{"compound": "TaNb2VC2", "space_group": "Cm, monoclinic", "method": "r²SCAN", "formation energy [eV/atom]": -0.60}
{"compound": "Cd5Se2Te3", "space_group": "I-4m2, tetragonal", "system": "external pressure of 4 GPa", "method": "GGA-PBE", "mean electron effective mass [m_e]": 0.06}
{"compound": "ZrMoS4", "space_group": "P2/m, monoclinic", "system": "external pressure of 8 GPa", "method": "LDA", "density of states within about 0.2 eV of the Fermi level [states/eV per atom]": 0.531}
{"compound": "NiAs-type magnesium telluride", "space_group": "P63/mmc, hexagonal", "system": "(10-10) biaxial strain, ε = +2%", "method": "r²SCAN", "volume [Å³/atom]": 27.0, "lab value": "unstrained MgTe (P63mc): volume = 32.42 Å³/atom (diffraction)"}
{"compound": "Mn3HgTe4", "space_group": "P-43m", "system": "at 2 GPa", "method": "GGA-PBE", "remark": "doubtful", "density of states within about 0.2 eV of the Fermi level [states/eV per atom]": 0.273, "spin polarisation near the Fermi level [%]": -24.51}
{"compound": "Ge2Sc2Te5", "space_group": "Cm", "method": "GGA-PBE", "formation energy [eV/atom]": -0.68}
{"compound": "HfTaB2", "space_group": "P4/mmm, tetragonal", "method": "MACE-MPA-0 (machine-learned potential)", "elastic constant C44 [GPa]": 95.27, "Poisson's ratio (Hill average)": 0.241, "longitudinal speed of sound in a polycrystal [km/s]": 5.822, "transverse speed of sound in a polycrystal [km/s]": 3.400, "elastic Debye temperature [K]": 475.6}
{"compound": "Ni3Sn2Bi2", "space_group": "Cm, monoclinic", "system": "-3% (010) biaxial strain, out-of-plane dimension fixed", "method": "MACE-MPA-0 (machine-learned potential)", "energy relative to the unstrained cell [meV/atom]": 21.84, "mean in-plane stress, positive in tension [GPa]": -6.519}